Simulation summary

We ran r2SCAN meta-GGA on MgAgF$_{3}$ (R$\bar{3}$c, no. 167) and found that its magnetic moment per atom is 0.00 μB/atom.
When interstitial C in Cu6Zn3Sn3Se4S8 (Cm) is calculated with the study of a defect (r²SCAN, against HSE06's band edges), the formation energy of the defect with the Fermi level at mid-gap, under growth conditions that favour it is 3.79 eV and the ΔE$_{f}$ of the interstitial (E$_{F}$ at mid-gap, μ of the pure element) is 3.79 eV.
When the (0 0 1) facet of Ti₃Re₂Sn (P4/mmm, No. 123) is calculated with r2SCAN meta-GGA, the H adsorption energy (r2SCAN) is -0.789 eV.
We ran DFT (PBEsol) on Mn5Si3-type Ti$_{5}$Si$_{3}$ and found that its V/N is 15.0 Å³ per atom. Experiment gives it a volume of 15.57 Å³/atom (diffraction).
We ran r²SCAN+U+rVV10 on a (1$\bar{1}$3)-oriented surface of FeMg$_{3}$O$_{4}$ (C2/m, no. 12) and found that its ionisation energy is 3.63 eV.
When Cu$_{2}$Sr$_{4}$O$_{7}$ (P2$_{1}$/c, no. 14) is calculated with derived from HSE06, and from the study of self-trapping (r²SCAN, with the carrier's self-interaction removed), with any spin-orbit correction, the calculated band gap (including any spin-orbit correction) minus the self-trapped electron level depth is 1.78 eV.
We ran r²SCAN+U on a (10$\bar{2}$)-oriented surface of Mo$_{2}$Zn$_{3}$O$_{9}$ (P2$_{1}$/m, no. 11) and found that its surface formation energy is 0.46 J/m^2.
We ran HSE06 with spin-orbit coupling where it matters, at 300 K on PtGeS (Pca2$_{1}$, no. 29) and found that its density of states effective mass of holes calculated with the HSE06 hybrid functional is 0.95 m₀.
When a (20$\bar{1}$)-oriented surface of Bi$_{4}$Te$_{5}$S (Cm, no. 8) is calculated with r²SCAN+rVV10, the surface formation energy is 0.40 J/m^2.
When CdHg (R$\bar{3}$m, no. 166) is calculated with r2SCAN meta-GGA, the calculated bandgap is 0.00 eV.
When K2SnO3 (Pnma) is calculated with HSE06 hybrid DFT, the formation energy is -1.61 eV per atom.
When NaCuHfSe3 (Pnma) is calculated with r²SCAN+rVV10, the modulus of rigidity is 21 GPa and the Young modulus is 54 GPa.